hafnium tantalum tungsten carbide HfTa2WC4 (P2/m) | DFT (PBEsol) | atomic volume: 11.0 Å³ per atom
HfNiPdSn intermetallic (F-43m) | PET-OMat-S (machine-learned potential) | atomic volume: 16.8 Å³ per atom
cobalt rhodium arsenide CoRhAs2 (Pmn21) | DFT (PBEsol) | atomic volume: 14.2 Å³ per atom
Cs2TlSb (P21/m) | r2SCAN meta-GGA | atomic volume: 50.0 Å³ per atom
wurtzite CdO (P63mc) | HSE06 hybrid DFT | atomic volume: 16.5 Å³ per atom [measured: CdO (Fm-3m): volume 12.94 Å³/atom (diffraction)]
Li6TaNb4VCo6Al6 (P1) | SG4 | atomic volume: 13.0 Å³ per atom
indium gallium aluminum telluride InGaAlTe3 (Cm) | rev-vdW-DF2 | atomic volume: 32.5 Å³ per atom
Sc4Pd2Al intermetallic (R-3m) | r2SCAN meta-GGA | atomic volume: 20.1 Å³ per atom
Ba7SrS8 (P-6m2) | DFT (PBEsol) | atomic volume: 30.6 Å³ per atom
cerium titanium germanide CeTiGe (I4/mmm) | DFT (PBEsol) | atomic volume: 20.8 Å³ per atom
mercury zinc oxide HgZnO2 (I-42d) | r2SCAN meta-GGA | atomic volume: 14.5 Å³ per atom
calcium gold phosphide Ca2AuP (Cm) | PET-OMat-S (machine-learned potential) | atomic volume: 27.4 Å³ per atom
calcium silver copper nitride Ca4AgCuN2 (Amm2) | PET-OMAD-S (machine-learned potential) | atomic volume: 19.1 Å³ per atom
SnC2Si5 (P-42m) | PET-OMAD-S (machine-learned potential) (remark: doubtful: it relaxed to a cell whose proportions differ from the given one's by over 8%) | atomic volume: 15.6 Å³ per atom
mercury zinc telluride HgZn3Te4 (Pmm2) | WC | atomic volume: 30.5 Å³ per atom
NaLiB2C2 (Pmm2) | HSE06 hybrid DFT | atomic volume: 8.7 Å³ per atom
SrZrSb2O8 (Cmmm) | r2SCAN+rVV10 | atomic volume: 13.2 Å³ per atom
ThCr2Si2-type SmCo2Si2 | MACE-MPA-0 (machine-learned potential) | atomic volume: 15.1 Å³ per atom
WMoRu5Ag intermetallic (Amm2) | HSE06 hybrid DFT | atomic volume: 14.1 Å³ per atom
Ti6Co5Ni3Zn2 (Pm) | MACE-MPA-0 (machine-learned potential) | atomic volume: 13.0 Å³ per atom
Ta5NbW6 intermetallic (Immm) | PET-MAD-S 1.6 (machine-learned potential) | atomic volume: 16.9 Å³ per atom
TiNiGe2 (P4/nmm) | PET-OMat-S (machine-learned potential) | atomic volume: 14.7 Å³ per atom
BaZn2InSn intermetallic (P4/nmm) | PET-OMAD-S (machine-learned potential) | atomic volume: 24.5 Å³ per atom
Ti5GeSb2 (I4/mcm) | DFT (PBEsol) | atomic volume: 17.1 Å³ per atom
Fr4NaAg3S4 (C2/m) | PET-MAD-S 1.6+D3(BJ) (machine-learned potential) | atomic volume: 34.8 Å³ per atom
Sr3Au2Sn3Pb intermetallic (Cm) | DFT (PBEsol) | atomic volume: 28.3 Å³ per atom
lanthanum carbide LaC8 (P6/mmm) | PET-OMAD-S (machine-learned potential) | atomic volume: 11.2 Å³ per atom
CaMg5ZnCu intermetallic (Imm2) | DFT-LDA | atomic volume: 20.8 Å³ per atom
Sr2Sb2O2S3 (C2/m) | HSE06 hybrid DFT | atomic volume: 22.0 Å³ per atom
TiWMoAl (F-43m) | PET-OMAD-S (machine-learned potential) | atomic volume: 15.3 Å³ per atom
Ni6SnSe2 (I4mm) | r2SCAN meta-GGA | atomic volume: 13.9 Å³ per atom
Pd5Cd intermetallic (P4/mmm) | DFT (PBEsol) | atomic volume: 15.2 Å³ per atom